Calculated properties

According to DFT-PBEsol, FePtNi2 (Imma) has a volume of 12 Å³/atom.

At the DFT-PBE level, P substituting for Se in TaMoSe2Te2 (P-6m2) (25% P) (remark: doubtful: the cells may differ in a second way, such as a distortion that only some of them made, so their differences needn't come from the stated change) shows a density of states within about 0.4 eV of the Fermi level of 0.507 states/eV per atom.

According to PBE+D3(BJ), SiGe3C2O4 (C2) (remark: doubtful) has a hole mass (harmonic mean over directions) of 0.755 m_e.

According to MACE-MPA-0 (machine-learned potential), MoReS4 (Pm) (remark: doubtful: it includes the strain energy of another functional's geometry) has an energy of formation of -0.6 eV/atom.

At the DFT (LDA) level, Al2PAs(11-20) surface (R3m) (7.9 Å film) (remark: doubtful: it includes the strain energy of another functional's geometry) shows a surface energy of 1.0 J/m2.

According to PBE+D3(BJ), CeTe3 (cerium tritelluride) (Cmcm) (remark: doubtful) has a density of states within about 0.2 eV of the Fermi level of 1.614 states/eV per atom and a spin polarisation near the Fermi level of 81.85 %.

According to rev-vdW-DF2, a nanosheet of TiTe2 (titanium ditelluride) (R3m) (2 layers) has a mean distance to the nearest neighbour of 2.792 Å, a height between the outermost atoms of 10.42 Å and a mean spacing of the layers of 6.848 Å.

Experiment gives BN (hexagonal layered, P63/mmc) a smallest direct gap of 6.36 eV (film, 300 K, photocurrent excitation spectroscopy). At the HSE06@PBE level, wurtzite boron nitride(11-20) surface (6.4 Å film) shows a calculated smallest direct gap of 5.491 eV.

At the MACE-MPA-0+D3(BJ) (machine-learned potential) level, a neutral missing Si atom (VSi) in SiO2 (silica) (I4_1/amd) (30-atom cell, Si-rich) shows a defect formation energy of 13.6 eV.

According to AM05, HfTi2VO8 (P-1) (remark: doubtful: it includes the strain energy of another functional's geometry) has an energy of mixing from Ti3VO8 and Hf3VO8 in the C2/m structure of 13.40 meV/atom.

At the DFT-PBEsol level, HfSn(11-20) surface (R-3m) (9.6 Å film) shows a density of states within about 0.2 eV of the Fermi level of 0.778 states/eV per atom.

According to DFT-PBE, K4PtNiH4(110) surface (P4/mmm) (5.7 Å film) has an electron affinity of 1.8 eV.

According to DFT-PBEsol, a neutral Al vacancy in Cu3Al (P4/mmm) (32-atom cell, Cu-rich) (remark: doubtful) has a defect formation energy of 1.2 eV.

According to PBE0@PBE, Sn2S3Se (Cm) has a calculated smallest direct gap of 2.628 eV.

According to DFT (LDA), CaMgCo4S8 (F-43m) has a mean electron mass of 0.39 m_e.

According to DFT-PBE, the (100) surface of SrCu2Sb2 (P4/nmm) (9.0 Å film) (remark: doubtful: it includes the strain energy of another functional's geometry) has a surface energy of 0.6 J/m2.